DFT results

With PET-OMATPES (a learned potential that was trained on r²SCAN), at its own relaxed structure and not DFT's, we obtain for B2 ZrRu (space group Pm-3m) a formation enthalpy of -0.7 eV atom⁻¹. In the lab, it shows a formation enthalpy of -137 kJ/mol (calorimetry).
Calculations on Cr3Si-type triniobium aluminide with BEEF-vdW yield a V/N of 18 Å³ per atom.
Calculations on rhombohedral Sb2Te3 (space group R-3m) (on the r2SCAN+rVV10 structure) with r²SCAN+rVV10 with independent particles and r²SCAN+rVV10's gap yield an ε_inf of 42.1. In experiments on it, the electronic permittivity is 50 (in the basal plane).
Calculations on Heusler Co2TiAl with HSE06+D3 yield a μ_spin(Co) of 1.46 Bohr magnetons. In experiments on it, the ordered moment is 0.35 μB (for Co).